First-principles data

Task: estimate the DFT (r2SCAN) result for the (001) surface of Y7Ru2Te2 [Imm2].
Answer: specific surface energy 0.9 J m⁻²

Task: estimate the DFT (r2SCAN) result for Ba3V4O13 [C2/c].
Answer: cell volume per atom 17 Å³ per atom
Experimentally, it has a volume of 16.68 Å³/atom (diffraction).

Q: What does DFT-PBEsol give for YGe2 [Cmmm]?
A: The theoretical band gap Eg is 0.0 eV.
As measured, YGe2 (Cc (tetragonal), I41/amd) has a band gap of 0 eV (a metal, no gap).

Task: estimate the DFT (r2SCAN) result for the (010) surface of Cu2ZnSiTeSe3 [P1].
Answer: specific surface energy 0.4 J m⁻²

Task: estimate the r²SCAN+rVV10 result for Ni4InSb [Cmcm].
Answer: ratio of the second-largest to the largest principal plasma energy 0.94, α_sol (flat surface) 38 %, luminous transmittance in daylight (200 nm film) 0.00 %, LSPR quality factor −ε′/ε″ (λ = 555 nm) 0.36, reflectivity R(λ = 555 nm) 57 % and polarised reflectance contrast ΔR at 555 nm 7 points

Q: What does DFT (r2SCAN) give for Cu2Al2SeS3(110) [C2]?
A: The specific surface energy is 0.6 J m⁻².

Q: What does DFT (r2SCAN) give for the (111) surface of La2NiN [Cmcm] (no spin)?
A: The work function is 2.4 eV.

Task: estimate the DFT (r2SCAN) result for Rb2CdSnO4 [I-4].
Answer: density ρ 4.97 g/cm3 and formation energy ΔEcp relative to the most competing phases 47 meV/atom

Task: estimate the Boltzmann transport at a constant relaxation time (r²SCAN's bands fitted to HSE06's, with spin-orbit coupling) result for AgInTeSe [I212121] (temperature: 600, bands: hse06, doping: 19).
Answer: thermopower at n = 10¹⁹ cm⁻³ and T = 600 K within the constant scattering time approximation -121 uV/K, conductivity effective mass m*c for 10¹⁹ cm⁻³ n-type doping at 600 K 0.13 m_e, n-type complexity factor Nv*K* at 600 K and n = 10¹⁹ cm⁻³ 0.7, doping-optimized n-type power factor at 600 K for a 10 fs scattering time 3.1 μW/(cm K²), doping-optimised n-type power factor along the most favourable axis at 600 K for a 10 fs scattering time 3.2 μW/(cm K²) and best-to-worst-axis S²σ ratio at 600 K, at the electron concentration that maximises the best-axis S²σ 1.1

Q: What does r²SCAN+U give for CuFeV4O12 [C2]?
A: The shear modulus is 30 GPa and the Young's modulus is 79 GPa.

Q: What does DFT (r2SCAN) give for wurtzite-stannite Cu2CdGeS4(110)?
A: The specific surface energy is 0.3 J m⁻².

Q: What does DFT (r2SCAN) give for NdCoRuSi2 [I-4m2]?
A: The density ρ is 7.34 g/cm3, the formation energy ΔEcp relative to the most competing phases is 7 meV/atom and the Fermi-level density of states is 0.41 per eV per atom.

Q: What does MS2 give for Mg2Pd3In3 [P63/mcm]?
A: The net magnetization is 0.0 Bohr magnetons per atom.

Q: What does DD-r²SCANH with spin-orbit coupling give for K2Pb2O3 [I213]?
A: The theoretical band gap Eg is 2.4 eV.

Q: What does DFT (r2SCAN) give for BaLa2MnS5 [I4/mcm]?
A: The theoretical smallest direct band-gap energy Eg,dir is 1.86 eV.

Task: estimate the HSE06+D3 result for GeIBr [R-3m].
Answer: theoretical smallest direct band-gap energy Eg,dir 2.81 eV, theoretical SOC-corrected band gap 2.67 eV, density ρ 4.94 g/cm3 and formation energy ΔEcp relative to the most competing phases 13 meV/atom